{"compound": "silver", "space_group": "C2/m, no. 12", "method": "revPBE", "density of states within about 0.4 eV of the Fermi level [states/eV per atom]": 0.267}
{"compound": "Si7C", "space_group": "P-43m", "system": "neutral H interstitial, 32-atom cell", "method": "PBE", "remark": "doubtful", "density of states within about 0.4 eV of the Fermi level [states/eV per atom]": 0.150}
{"compound": "SnGe3", "space_group": "P3m1", "system": "neutral Sn vacancy (site 2 of 2), 32-atom cell", "method": "r²SCAN", "remark": "doubtful", "density of states within about 0.4 eV of the Fermi level [states/eV per atom]": 0.219}
{"compound": "TiSnSe4", "space_group": "P2/m", "system": "Bi substituting for Se (next to 1 Sn and 2 Ti), 1 in 16", "method": "PBE+D3(BJ)", "density of states within about 0.4 eV of the Fermi level [states/eV per atom]": 0.305}
{"compound": "C15 ZrFe2", "lab value": "ordered moment 2.11 μB (single crystal, for Fe, 4.2 K, polarized and unpolarized neutron diffraction)", "method": "PBEsol", "density of states within about 0.4 eV of the Fermi level [states/eV per atom]": 0.944, "spin polarisation near the Fermi level [%]": -13.81, "largest spin moment on one atom [μB]": 1.739}
{"compound": "TaMoIr2Si2", "space_group": "Pmc21, no. 26", "method": "PBEsol", "density of states within about 0.4 eV of the Fermi level [states/eV per atom]": 0.502, "spin polarisation near the Fermi level [%]": 0.84, "largest spin moment on one atom [μB]": 0.335}
{"compound": "Ni7Si4", "space_group": "P-6m2, no. 187", "system": "gallium at the silicon position (11-fold site), 8.33% Ga", "method": "PBEsol", "remark": "doubtful: the average over energy may be far from the value at the Fermi level itself, and can even change the other way", "density of states within about 0.4 eV of the Fermi level [states/eV per atom]": 0.494}
{"compound": "K4P3", "space_group": "Cmcm, no. 63", "method": "r2SCAN+D3(BJ)", "density of states within about 0.4 eV of the Fermi level [states/eV per atom]": 0.263}
{"compound": "BaPtSi", "space_group": "P213, no. 198", "system": "neutral antisite silicon on the platinum sublattice, 24-atom cell", "method": "PBE", "density of states within about 0.4 eV of the Fermi level [states/eV per atom]": 0.360}
{"compound": "LaIr2As2", "space_group": "Cmme, no. 67", "system": "antimony at the arsenic position (5-fold site), 1 in 12", "method": "PBE", "density of states within about 0.4 eV of the Fermi level [states/eV per atom]": 0.547}
{"compound": "Sn2GePb", "space_group": "C2, no. 5", "method": "PBE", "density of states within about 0.4 eV of the Fermi level [states/eV per atom]": 0.200}
{"compound": "TaMo2CrN4", "space_group": "P-6m2", "method": "TPSS", "density of states within about 0.4 eV of the Fermi level [states/eV per atom]": 0.478}
{"compound": "MoCrAl", "space_group": "I4mm, no. 107", "system": "neutral molybdenum-site vacancy, 27-atom cell", "method": "r²SCAN", "density of states within about 0.4 eV of the Fermi level [states/eV per atom]": 0.567, "spin polarisation near the Fermi level [%]": 17.23, "net spin moment of the cell [μB]": 10.53, "largest spin moment on one atom [μB]": 2.066}
{"compound": "BaSr3Ag8As8", "space_group": "I4/mmm, no. 139", "method": "r²SCAN", "density of states within about 0.4 eV of the Fermi level [states/eV per atom]": 0.314}
{"compound": "SrCuSb", "space_group": "P63/mmc, no. 194", "system": "sulfur at the antimony position, 1 in 8", "method": "RPBE", "remark": "doubtful", "density of states within about 0.4 eV of the Fermi level [states/eV per atom]": 0.242}
{"compound": "TiAu4", "space_group": "C2/m", "method": "r²SCAN", "remark": "doubtful", "density of states within about 0.4 eV of the Fermi level [states/eV per atom]": 0.488}
{"compound": "C15 MgZn2", "space_group": "Fd-3m, no. 227", "method": "SCAN", "density of states within about 0.4 eV of the Fermi level [states/eV per atom]": 0.247}
{"compound": "ZrTaTe4", "space_group": "P-3m1", "system": "Sb substituting for Ta, 1 in 4", "method": "LDA", "density of states within about 0.4 eV of the Fermi level [states/eV per atom]": 0.404}
{"compound": "Ge4Si3C", "space_group": "R3m", "method": "GFN1-xTB (tight binding)", "density of states within about 0.4 eV of the Fermi level [states/eV per atom]": 0.110}
{"compound": "Hf2VN3", "space_group": "P-3m1, no. 164", "system": "zirconium at the hafnium position (site 1 of 2), 25% Zr", "method": "PBEsol", "density of states within about 0.4 eV of the Fermi level [states/eV per atom]": 0.515}
{"compound": "GaB6As", "space_group": "C2, no. 5", "system": "neutral boron-site vacancy (site 11 of 12), 32-atom cell", "method": "r²SCAN", "density of states within about 0.4 eV of the Fermi level [states/eV per atom]": 0.110}
{"compound": "HfTiV2O8", "system": "sheet", "method": "LDA", "remark": "doubtful", "density of states within about 0.4 eV of the Fermi level [states/eV per atom]": 0.507, "spin polarisation near the Fermi level [%]": 92.49}
{"compound": "Be8Cu2MgCd", "space_group": "P-4m2, no. 115", "method": "r²SCAN", "density of states within about 0.4 eV of the Fermi level [states/eV per atom]": 0.169}
{"compound": "rutile vanadium dioxide", "space_group": "P42/mnm, no. 136", "method": "PBEsol", "density of states within about 0.4 eV of the Fermi level [states/eV per atom]": 0.536, "spin polarisation near the Fermi level [%]": 70.94, "largest spin moment on one atom [μB]": 0.796}
{"compound": "Pd3Au2Ag", "space_group": "Amm2, no. 38", "method": "WC", "density of states within about 0.4 eV of the Fermi level [states/eV per atom]": 0.597}
{"compound": "Ru2RhPt", "space_group": "Pmm2, no. 25", "method": "PBEsol", "density of states within about 0.4 eV of the Fermi level [states/eV per atom]": 1.261, "shear modulus (Hill average) [GPa]": 126.1, "Young's modulus (Hill average) [GPa]": 334.5, "Poisson's ratio (Hill average)": 0.326}
{"compound": "YAl2", "space_group": "Fd-3m", "system": "Ga substituting for Al, 1 in 16", "method": "PBE", "remark": "doubtful", "density of states within about 0.4 eV of the Fermi level [states/eV per atom]": 0.501}
{"compound": "InW", "space_group": "Pm-3m", "method": "LDA (VWN)", "density of states within about 0.4 eV of the Fermi level [states/eV per atom]": 0.959}
{"compound": "ordered W0.5Mo0.5C", "space_group": "Pmm2, no. 25", "method": "LAK", "density of states within about 0.4 eV of the Fermi level [states/eV per atom]": 0.156}
{"compound": "WMo2", "space_group": "C2/m, no. 12", "system": "lead at the molybdenum position (next to 4 Mo and 4 W), 25% Pb", "method": "r²SCAN", "density of states within about 0.4 eV of the Fermi level [states/eV per atom]": 0.582}
{"compound": "HfZrCSe", "space_group": "R3m, no. 160", "system": "under -2.4% of biaxial strain in the (0001) plane", "method": "PBEsol", "density of states within about 0.4 eV of the Fermi level [states/eV per atom]": 0.314}
{"compound": "TaMoSe4", "space_group": "P-6m2", "system": "under -0.75% of biaxial strain in the (0001) plane", "method": "rev-vdW-DF2", "density of states within about 0.4 eV of the Fermi level [states/eV per atom]": 0.370}